When the (100) surface of Li3Co3Ti6O16 (P21) is calculated with r2SCAN, the IP is 3.6 eV.

When MgCaLiSiN3(1 1 -2) surface (C2/m) is calculated with r2SCAN, the IP is 3.4 eV.

We ran r2SCAN on Mg2BaSb2(10-11) surface (P-3m1) and found that its IP is 3.9 eV.

When a (1 0 0)-oriented surface of antimonselite (Sb2Se3) is calculated with r2SCAN+rVV10, the IP is 5.3 eV. As measured, the (100) surface of Sb2Se3 (Pnma) has an ionisation energy of 5.13 eV (orthorhombic, Pbnm setting, (100) face, XPS valence band edge and secondary electron cut-off).

We ran r2SCAN on AgAsF6(1 1 1) surface (Fm-3m) and found that its IP is 7.9 eV.

We ran r2SCAN on the (10-10) surface of Y3CuGeSe7 (P63) and found that its IP is 5.6 eV.

When ordered Sc0.25Al0.75N(0 1 0) surface (Cm) is calculated with r2SCAN, the IP is 5.0 eV.

We ran r2SCAN on the (001) surface of K2BaSb2O7 (I4/mmm) and found that its IP is 4.6 eV.

When the (0001) surface of Ba2MgH6 (P-3m1) is calculated with r2SCAN+rVV10, the IP is 3.8 eV.

We ran r2SCAN+rVV10 on PaCl5(1 1 0) surface (C2/c) and found that its IP is 8.3 eV.

We ran r2SCAN on SnHgTl2S4(1 1 0) surface (I-42m) and found that its IP is 4.6 eV.

When the (010) surface of HgSO4·H2O (Pna21) is calculated with r2SCAN+rVV10, the IP is 7.4 eV.